{"compound": "AuMn", "space_group": "Pm-3m, cubic", "method": "PBEsol", "remark": "not the ground state", "volume per atom [A^3/atom]": 16}
{"compound": "fluorite-type tin dioxide", "space_group": "Fm-3m, cubic", "system": "at 3 GPa", "experimental value": "SnO2 (P42/mnm) at ambient pressure: volume = 11.91 Å³/atom (diffraction)", "method": "PBE", "volume per atom [A^3/atom]": 11}
{"compound": "MgMnS2", "space_group": "P-4m2", "method": "AM05+U", "volume per atom [A^3/atom]": 23}
{"compound": "NiAuSn8", "space_group": "C222", "system": "-2% biaxial strain in the (001) plane", "method": "PBE", "volume per atom [A^3/atom]": 25}
{"compound": "WMo2Al", "space_group": "Ama2, orthorhombic", "method": "EAM (force field)", "volume per atom [A^3/atom]": 17}
{"compound": "TiSiC2", "space_group": "P3m1, trigonal", "method": "PBE", "volume per atom [A^3/atom]": 12}
{"compound": "orthorhombic barium indate", "experimental value": "volume = 16.97 Å³/atom (diffraction)", "method": "SevenNet-0+D3(BJ) (machine-learned potential)", "volume per atom [A^3/atom]": 17}
{"compound": "SnGe6C", "space_group": "P3m1, trigonal", "method": "PBEsol", "volume per atom [A^3/atom]": 21}
{"compound": "ScHfCu2", "space_group": "P4/mmm, tetragonal", "method": "MACE-MPA-0 (machine-learned potential)", "volume per atom [A^3/atom]": 17}
{"compound": "PdAg4Cd2In", "space_group": "R-3m, rhombohedral", "method": "MACE-MPA-0 (machine-learned potential)", "volume per atom [A^3/atom]": 19}
{"compound": "Ti", "space_group": "Fm-3m", "experimental value": "Ti (P63/mmc): volume = 17.66 Å³/atom (diffraction)", "method": "EAM (force field)", "volume per atom [A^3/atom]": 18}
{"compound": "lithium-intercalated graphite (LiC6)", "method": "PET-OMAD-S (machine-learned potential)", "volume per atom [A^3/atom]": 8}
{"compound": "CuCo2BiO4", "space_group": "C2/m, monoclinic", "system": "at 10 GPa", "method": "PBEsol", "volume per atom [A^3/atom]": 11}
{"compound": "CSiO4", "space_group": "P-3m1, trigonal", "method": "MACE-MPA-0 (machine-learned potential)", "volume per atom [A^3/atom]": 14}
{"compound": "Pt2GeSi", "space_group": "Pmc21, orthorhombic", "system": "+1% biaxial strain in the (001) plane", "method": "PBE", "volume per atom [A^3/atom]": 16}
{"compound": "BaZrSb6", "space_group": "C2/m, monoclinic", "system": "+1.2% biaxial strain in the (001) plane", "method": "PBE", "volume per atom [A^3/atom]": 33}